Computed values

BaPdGe3 [I4mm] | DFT (r2SCAN) | wavelength of the reflectance dip 690 nm | dip reflectance 49 %
C$_{4}$H$_{4}$Br$_{2}$N$_{2}$ [#2] | r2SCAN+rVV10 | cell volume per atom 13.1 Å3/atom [expt.: volume = 13.69 Å³/atom (174 K, diffraction)]
Sc$_{2}$MgIn$_{9}$ [#123] | DFT (r2SCAN) | C$_{abs}$/V of a small sphere in water (400–700 nm) 11 μm²/μm³ | C$_{abs}$/V of a small sphere in water (700–1350 nm) 2.4 μm²/μm³
Ba$_{7}$PdBi$_{2}$O$_{2}$ [#139] | r2SCAN+rVV10 | principal EFG component V$_{zz}$ at the Bi site -10.3 ×10²¹ V/m² | asymmetry parameter of the electric field gradient at Bi 0.00 | unsigned quadrupole coupling constant (QCC) of Bi 105 MHz | max. NQR freq. (Bi) 17.5 MHz | principal EFG component V$_{zz}$ at the O site 2.36 ×10²¹ V/m² | asymmetry parameter of the electric field gradient at O 0.00